Computed values

Sc$_{2}$InAlN$_{4}$ (#65), Hf atom occupying a Sc lattice site (Hf$_{Sc}$), 1 in 8 | LDA | calculated widest gap near the Fermi level 0.795 eV | calculated gap between filled and empty levels 0.000 eV
tetragonal barium peroxide (#139), Si atom occupying an O lattice site (Si$_{O}$), 1 in 16 | DD-RSH-CAM (remark: doubtful) | calculated widest gap near the Fermi level 2.866 eV
Ba$_{2}$InGaO$_{5}$ (#46), Cd atom occupying a Ga lattice site (Cd$_{Ga}$), 1 in 4 | HSE06 (remark: doubtful: the k-mesh, or the interpolation on it, may be too coarse) | calculated widest gap near the Fermi level 2.924 eV
Na$_{2}$ZnGe$_{2}$Se$_{6}$ (#69), As atom occupying a Se lattice site (As$_{Se}$) (2-fold site), 1 in 24 | PBEsol (remark: doubtful) | calculated widest gap near the Fermi level 0.785 eV [experiment: undoped Na2ZnGe2Se6 (tetragonal): band gap 2.36 eV]
BaWO$_{4}$ (barium tungstate) (#11) | WC | calculated widest gap near the Fermi level 2.474 eV | calculated gap between filled and empty levels 2.474 eV
TlSnCl3 (R3c), Bi substituting for Sn, 1 in 6 | HSE06 | calculated widest gap near the Fermi level 1.681 eV | calculated gap between filled and empty levels 0.000 eV | largest spin moment on one atom 0.340 μB
ScGa$_{4}$AlN$_{6}$ (#156) | HSE06 | calculated widest gap near the Fermi level 3.654 eV | calculated gap between filled and empty levels 3.654 eV
AuGaTe$_{2}$ (#1), neutral antisite Au on the Ga sublattice (Au$_{Ga}$) (next to 1 Au and 4 Te), 32-atom cell | PBE0 (remark: doubtful: the k-mesh, or the interpolation on it, may be too coarse) | calculated widest gap near the Fermi level 0.635 eV | calculated gap between filled and empty levels 0.188 eV
Sr3NBi (Pm-3m), P substituting for N, 1 in 7 | PBEsol | calculated widest gap near the Fermi level 0.226 eV | calculated gap between filled and empty levels 0.226 eV [experiment: undoped Sr3NBi (Pm-3m): band gap 0.89 eV (powder, diffuse reflectance)]
Y$_{2}$ScAlO$_{6}$ (#148) | r2SCAN | calculated widest gap near the Fermi level 4.990 eV | calculated gap between filled and empty levels 4.990 eV
3R-silver gallium oxide | PBEsol+D3(BJ) | calculated widest gap near the Fermi level 0.643 eV | calculated gap between filled and empty levels 0.643 eV [experiment: band gap 2.38 eV (α, delafossite)]
CsKCdPb (#40) | HSE06 | calculated widest gap near the Fermi level 0.459 eV | calculated gap between filled and empty levels 0.459 eV
YSc$_{4}$AlN$_{6}$ (#6), neutral missing Sc atom (v$_{Sc}$) (site 2 of 4), 24-atom cell | HSE06 (remark: doubtful: the moment doesn't fit the electron count, so bands are partly filled on this k-mesh) | calculated widest gap near the Fermi level 0.904 eV | calculated gap between filled and empty levels 0.000 eV | net spin moment of the cell 2 μB | largest spin moment on one atom 0.522 μB
SrTl2O2 (R-3m) | HSE06+D3(BJ) | calculated widest gap near the Fermi level 2.420 eV | calculated gap between filled and empty levels 2.420 eV
Zn$_{2}$SnSiP$_{4}$ (#82) | HSE06 | calculated widest gap near the Fermi level 1.944 eV | calculated gap between filled and empty levels 1.944 eV
NaP$_{4}$N$_{7}$ (#15), Sn atom occupying a P lattice site (Sn$_{P}$) (site 1 of 2), 1 in 16 | HSE06 | calculated widest gap near the Fermi level 3.279 eV | calculated gap between filled and empty levels 2.110 eV | net spin moment of the cell 1 μB | largest spin moment on one atom 0.484 μB
Al$_{4}$GeSiO$_{10}$ (#38), neutral missing O atom (v$_{O}$) (site 1 of 6), 48-atom cell | AM05 | calculated widest gap near the Fermi level 2.848 eV | calculated gap between filled and empty levels 2.848 eV
Ge$_{2}$As$_{2}$Te$_{5}$ (#164) | HSE06 | calculated widest gap near the Fermi level 0.534 eV | calculated gap between filled and empty levels 0.534 eV
Cd5HgSe4Te2 (Cm) | HSE06 | calculated widest gap near the Fermi level 0.945 eV | calculated gap between filled and empty levels 0.945 eV
wurtz-stannite AgCd$_{2}$GaS$_{4}$, Al atom occupying a Cd lattice site (Al$_{Cd}$), 1 in 8 | r2SCAN | calculated widest gap near the Fermi level 1.602 eV | calculated gap between filled and empty levels 0.000 eV [experiment: undoped AgCd2GaS4 (orthorhombic, Pmn21): optical gap 2.15 eV (300 K)]
Cs$_{2}$SbOF$_{5}$ (#107), K atom occupying a Cs lattice site (K$_{Cs}$), 1 in 8 | B1WC | calculated widest gap near the Fermi level 4.936 eV | calculated gap between filled and empty levels 4.936 eV
Ag3MnP2O8 (P-1), neutral O interstitial, 42-atom cell | HSE06 | calculated widest gap near the Fermi level 2.013 eV | calculated gap between filled and empty levels 2.013 eV | largest spin moment on one atom 3.503 μB
wurtz-stannite Ag$_{2}$CdSiS$_{4}$, Pt atom occupying a Cd lattice site (Pt$_{Cd}$), 1 in 4 | PBEsol (remark: doubtful) | calculated widest gap near the Fermi level 0.630 eV [experiment: undoped Ag2CdSiS4 (Pmn21): band gap 2.56 eV (powder, diffuse reflectance)]
Al2SiTe (I-42d), Ge substituting for Al, 1 in 16 | DD-r²SCANH (remark: doubtful) | calculated widest gap near the Fermi level 0.793 eV | net spin moment of the cell 0.500 μB | largest spin moment on one atom 0.108 μB
Zn5S2SeTe2 (R3m), neutral Te vacancy (site 2 of 2), 40-atom cell | MS-PBEl | calculated widest gap near the Fermi level 0.715 eV | calculated gap between filled and empty levels 0.715 eV
CdI2-type nickel dioxide, Ta atom occupying a Ni lattice site (Ta$_{Ni}$), 1 in 9 | SCAN+rVV10 | calculated widest gap near the Fermi level 1.145 eV
rutile titanium dioxide, Br atom occupying an O lattice site (Br$_{O}$), 12.5% Br | TASK | calculated widest gap near the Fermi level 1.168 eV | calculated gap between filled and empty levels 0.140 eV [experiment: undoped TiO2 (rutile, P42/mnm): band gap 3.0 eV]
KIO3 (R3) | WC | calculated widest gap near the Fermi level 2.833 eV | calculated gap between filled and empty levels 2.833 eV [experiment: KIO3 (P1): optical gap 4.02 eV (single crystal, 298 K, optical absorption edge)]
H2MnSeO5 (C2/c), Bi substituting for Mn, 1 in 4 | r2SCAN (remark: not the ground state) | calculated widest gap near the Fermi level 1.308 eV | calculated gap between filled and empty levels 1.308 eV
ZrSiO$_{4}$ (zirconium silicate) (#141) | PBE0 | calculated widest gap near the Fermi level 7.216 eV | calculated gap between filled and empty levels 7.216 eV [experiment: band gap 6.5 eV (body-centred tetragonal, approximate experimental value)]
Cd$_{2}$HgZnTe$_{4}$ (#38), Cu atom occupying a Zn lattice site (Cu$_{Zn}$), 1 in 4 | r²SCAN+D3(BJ)-ATM | calculated widest gap near the Fermi level 0.708 eV | calculated gap between filled and empty levels 0.000 eV
Al3PAs2 (Pm), neutral P-on-Al antisite (site 3 of 6), 48-atom cell | r2SCAN | calculated widest gap near the Fermi level 1.011 eV | calculated gap between filled and empty levels 0.317 eV